DFT results

Compound  Space group  Case  Functional  Remark  Result  measured
TiAl2  P6222  -  TM  -  density of states within about 0.2 eV of the Fermi level 1.289 states/eV per atom  -
scandium digermanide (ScGe₂)  #63  +2% biaxial strain in the (001) plane  HSE12s  -  lowest optical phonon at the zone centre (negative if imaginary) 82.41 cm⁻¹  -
n = 3 Ruddlesden-Popper Ba₄Pb₃O₁₀  -  -  MACE-MPA-0 (machine-learned potential)  without LO-TO splitting  highest zone-center phonon 539 cm⁻¹  -
chalcopyrite CdSnAs2  I-42d  +3% uniaxial strain along [110]  r2SCAN  -  lowest optical phonon at the zone centre (negative if imaginary) 45.13 cm⁻¹  -
HfVC  #31  -  PBEsol  -  lowest optical phonon at the zone centre (negative if imaginary) 70.59 cm⁻¹; electron-phonon coupling constant λ 0.618; electrons' mean free path at 300 K 2.560 nm  -
Sc2RhNi  P4/mmm  on the lattice of Sc2RhPd  PBEsol  -  lowest optical phonon at the zone centre (negative if imaginary) 112.8 cm⁻¹  -
Sr2OI2  Ibam  +2% biaxial strain in the (100) plane  r2SCAN+D4  -  volume 32.0 Å³ per atom  unstrained Sr2OI2 (Ibam): volume = 31.09 Å³/atom (173 K, diffraction)
Ca₂Pt₃Cu  #166  -  HSE06  -  formation energy -0.88 eV per atom  -
SeP₂O₆F₂  #147  -  HSE06+D3  -  volume 13.2 Å³ per atom  -
Cu₂TiP₂  #164  on the lattice of Cu2HfP2  HSE06  -  computed band gap 0.00 eV  -
RhGaS  #31  -  HSE06  -  transverse speed of sound in a polycrystal 3.182 km/s; elastic Debye temperature 417.3 K  -
Mg₄IrAgSn₂  #187  -  MS-PBEl  -  formation energy -0.29 eV per atom  -